Computed values

Compound & Space group & Functional & Remark & Magnetic moment [μB/atom] & experiment \\
\hline
rutile FeF$_2$ & - & vdW-DF3-opt2 & in its own antiferromagnetic order & 0.00 & FeF2 (amorphous): saturation moment per atom = 1.3 μB (film, approximate; saturated at high field, below 21 K, magnetization) \\
NiCr$_2$O$_4$ & Fd$\bar{3}$m, no. 227 & rVV10 & - & 0.14 & saturation moment per atom = 0.0471 μB (spinel, 4 K) \\
cubic Fe$_3$O$_4$ & - & vdW-DF3-opt2 & - & 0.57 & saturation moment per atom = 0.586 μB (magnetite, 0 K) \\
MnSiO$_3$ clinopyroxene & - & B3LYP & in its own antiferromagnetic order & 0.00 & - \\
half-Heusler MnNiSb & F$\bar{4}$3m, no. 216 & vdW-DF2 & - & 1.34 & saturation moment per atom = 1.283 μB \\
zinc-blende CuF & - & vdW-DF2 & - & 0.00 & - \\
blythite (Mn$_5$Si$_3$O$_{12}$) & - & PBE+U & in its own antiferromagnetic order & 0.00 & - \\
γ′-Ni3Al & Pm-3m & r2SCAN+rVV10 & - & 0.22 & saturation moment per atom = 0.0563 μB (magnetization measurement) \\
tetragonal Mo5Si3 & I4/mcm & r2SCAN+D4 & - & 0.00 & - \\
MoPt2-type VPt$_2$ & Immm, no. 71 & r2SCAN+D4 & in its own antiferromagnetic order & 0.00 & - \\
YbB$_6$ & Pm$\bar{3}$m, no. 221 & revTPSS & - & 0.00 & - \\
trirutile CoSb$_2$O$_6$ & - & B3LYP & in its own antiferromagnetic order & 0.00 & - \\